Computed values

Pd1 S1 Se1 (space group Cc) | DFT-HSE06 | computed band gap 1.01 eV; vs measured: Pd1 S1 Se1 (PdS2 type): band gap 0.65 eV
B4 Hf2 Hg1 Nb1 (space group P3m1) | DFT-r2SCAN | computed band gap 0.00 eV
Ga12 N14 O2 Zn5 (space group Imm2) | HSEsol | computed band gap 2.16 eV
lithium metaborate (space group R-3c) | DFT-HSE06 | computed band gap 6.35 eV; vs measured: LiBO2 (P21/c): optical gap 7.56 eV (vacuum-UV transmission cutoff)